{"formula": "Ni₂TlSe₂", "sg": "#139", "case": "(100) facet, 7.6 Å slab", "xc": "DFT (PBEsol)", "surface energy [J/m²]": 0.54}
{"formula": "rock-salt SrTe", "sg": "Fm-3m", "xc": "DFT (PBE)", "volume [Å³ per atom]": 37.7}
{"formula": "Sc₃Al₂N₅", "sg": "#12", "case": "(100) facet, 13.2 Å slab", "xc": "DFT (PBE)", "electron affinity [eV]": 2.81}
{"formula": "HfGeO₄ (hafnium germanate)", "sg": "#88", "case": "neutral vacant Hf site (Va_Hf), 24 atoms per supercell", "xc": "DFT (PBE)", "mean outward shift of the defect site's first shell of neighbours [Å]": 0.211, "largest shift of a host atom [Å]": 0.487}
{"formula": "TiCuAl4", "sg": "Cmmm", "case": "Li substituting for Cu, 1 in 4", "xc": "DFT (PBEsol)", "density of states within about 0.4 eV of the Fermi level [states/eV per atom]": 0.497}
{"formula": "LiGaAsI", "sg": "R3m", "case": "(11-20) surface, 6.2 Å film", "xc": "r2SCAN meta-GGA", "ionization potential [eV]": 5.21}
{"formula": "rocksalt rubidium hydride", "sg": "#225", "case": "(110) facet, 16.8 Å slab", "xc": "TPSS", "ionization potential [eV]": 3.28}
{"formula": "NiAl₇", "sg": "#2", "xc": "DFT (PBEsol)", "lattice constant a [Å]": 2.822, "lattice constant b [Å]": 4.767, "lattice constant c [Å]": 9.067}
{"formula": "zincblende gallium monoarsenide", "case": "(110) facet, 8.0 Å slab", "experiment": "electron affinity 4.07 eV (single crystal, (110) face, photoelectric threshold minus gap)", "xc": "DFT (PBEsol)", "electron affinity [eV]": 4.05}
{"formula": "Sr₄As₂O", "sg": "#139", "case": "(100) facet, 4.8 Å slab", "xc": "DFT (PBEsol)", "electron affinity [eV]": 1.98}
{"formula": "NiAs-type chromium monoantimonide", "sg": "#194", "case": "(11-20) facet, 8.0 Å slab", "xc": "DFT (PBE)", "density of states within about 0.4 eV of the Fermi level [states/eV per atom]": 0.609, "spin polarisation near the Fermi level [%]": 43.70, "largest spin moment on one atom [μB]": 3.236}
{"formula": "scheelite-type lutetium vanadate", "sg": "#88", "case": "(001) facet, 5.5 Å slab", "experiment": "bulk LuVO4 (I41/amd): band gap 3.8 eV (single crystal)", "xc": "vdW-DF2", "theoretical band gap [eV]": 2.97}
{"formula": "MgZnTe2", "sg": "P3m1", "case": "(11-20) surface, 8.8 Å film", "xc": "DFT (PBEsol)", "mean distance to the nearest neighbour [Å]": 2.635, "distance between the film's outermost nuclei [Å]": 7.322, "shortest distance between two atoms [Å]": 2.565}
{"formula": "TiMo₃C₂N₂", "sg": "#164", "xc": "DFT-LDA", "volume [Å³ per atom]": 9.8}
{"formula": "1T-titanium(IV) telluride", "sg": "#164", "case": "2D sheet, 2-layer", "experiment": "TiTe2 (1T-CdI2 type, P-3m1): work function 5.5 eV ((001) face, very-low-energy electron diffraction)", "xc": "r2SCAN+D3(BJ)-ATM+SOC", "work function [eV]": 4.89}
{"formula": "MgCdI₄", "sg": "#12", "case": "2D sheet, 4-layer", "xc": "PET-OMat-S+D3(BJ) (machine-learned potential)", "cleavage energy [J/m²]": 0.22}
{"formula": "YCI", "sg": "#12", "case": "2D sheet, 1 layer thick", "xc": "r2SCAN+D3(BJ)", "density of states within about 0.2 eV of the Fermi level [states/eV per atom]": 0.314}
{"formula": "hcp elemental ruthenium", "sg": "#194", "case": "(10-10) facet, 4.7 Å slab", "xc": "DFT (PBEsol)", "density of states within about 0.2 eV of the Fermi level [states/eV per atom]": 1.511}
{"formula": "PdNiSi₂", "sg": "#31", "case": "(100) facet, 6.8 Å slab", "xc": "DFT (PBEsol)", "work function [eV]": 4.71}
{"formula": "PdNiGeSi", "sg": "#26", "case": "(010) facet, 17.7 Å slab", "xc": "DFT-LDA", "density of states within about 0.2 eV of the Fermi level [states/eV per atom]": 0.374}
{"formula": "Si₂CGe", "sg": "#156", "case": "(11-20) facet, 6.8 Å slab", "xc": "DFT-LDA", "surface energy [J/m²]": 0.52}
{"formula": "SnGe", "sg": "C2/m", "case": "(100) surface, 5.4 Å film", "xc": "r2SCAN+rVV10", "work function [eV]": 4.25}
{"formula": "wakefieldite (yttrium vanadate)", "case": "(100) facet, 3.6 Å slab", "xc": "PBE+U", "electron affinity [eV]": 3.42}
{"formula": "Al4As3P", "sg": "P-43m", "case": "Sn substituting for Al, 1 in 16", "xc": "r2SCAN meta-GGA", "remark": "doubtful: the moment doesn't fit the electron count, so bands are partly filled on this k-mesh", "theoretical widest gap near the Fermi level [eV]": 1.536, "theoretical gap between filled and empty levels [eV]": 0.000}
{"formula": "CoNi₃Si₈", "sg": "#65", "case": "Ge dopant on a Si site (Ge_Si) (next to 2 Co, 2 Ni and 6 Si), Ge doping level: 6.25%", "xc": "DFT (PBE)", "density of states within about 0.4 eV of the Fermi level [states/eV per atom]": 0.221}
{"formula": "Cs₂TiCl₄Br₂", "sg": "#44", "case": "(110) facet, 6.0 Å slab", "xc": "DFT (PBE)", "ionization potential [eV]": 6.32}
{"formula": "Ga₂Al₃As₅", "sg": "#119", "xc": "DFT (PBE)", "volume [Å³ per atom]": 23.6}
{"formula": "TiAu₄", "sg": "#87", "case": "(110) facet, 4.5 Å slab", "xc": "WC", "density of states within about 0.2 eV of the Fermi level [states/eV per atom]": 0.756}
{"formula": "pyrite-type palladium diselenide", "experiment": "PdSe2 (Pbca): volume 21.20 Å³/atom (diffraction)", "xc": "SevenNet-0 (machine-learned potential)", "volume [Å³ per atom]": 20.3}
{"formula": "cubic perovskite caesium tin iodide", "xc": "DFT (PBE)", "theoretical band gap [eV]": 0.18}
{"formula": "CuAu-ordered GaAlAs₂", "sg": "#115", "case": "neutral As on the Ga site (As_Ga), 64 atoms per supercell", "xc": "optB88-vdW", "theoretical widest gap near the Fermi level [eV]": 0.348, "theoretical gap between filled and empty levels [eV]": 0.348}
{"formula": "KSbSe₂", "sg": "#13", "case": "(001) facet, 12.5 Å slab", "xc": "PET-MAD-S 1.6 (machine-learned potential)", "surface energy [J/m²]": 0.15}